Simulation summary

## C₄H₆N₄O₃S₂ in P1̄, no. 2, at p = 4 GPa
rev-vdW-DF2 results
calculated band gap: 3.02 eV

## Cu₂GeSe₃ in Cc, no. 9, +1.2% [100]/[010] shear strain
HSE results
calculated band gap: 0.50 eV
experiment: unstrained Cu2GeSe3 (Cc): band gap = 0.81 eV (300 K, optical absorption edge)

## Ag₂CdSnTeS₂Se in Cm, no. 8, [010] axis strained uniaxially by +2.4%
HSE results
calculated band gap: 0.82 eV

## TiTaSTe₃ in P3m1, no. 156
HSEsol results
calculated band gap: 0.00 eV

## Li₂CdGeTe₄ in I4̄2m, no. 121
HSE results
calculated band gap: 1.53 eV

## C₆H₁₂CuN₂O₈ in P1̄, no. 2
HSE06+D3(BJ) results
calculated band gap: 4.13 eV

## Pd4Te3SeBr8 in Cm
SOGGA11-X results
calculated band gap: 2.27 eV

## ordered Ge₁.₅Si₁.₅N₄ in R3, no. 146, [0001] axis strained uniaxially by +3%
r²SCAN results
calculated band gap: 3.23 eV

## Ca₂TiO₄ in P4₁22, no. 91, [001] axis strained uniaxially by +0.5%
GGA-PBEsol results
calculated band gap: 3.21 eV

## Ti3TaTl2C2 in P3m1, at 6 GPa
HSE results
calculated band gap: 0.00 eV

## PuB₁₂ in Fm3̄m, no. 225
HSE results
calculated band gap: 0.00 eV

## NbCo₄Al in F4̄3m, no. 216
HSE results
calculated band gap: 0.00 eV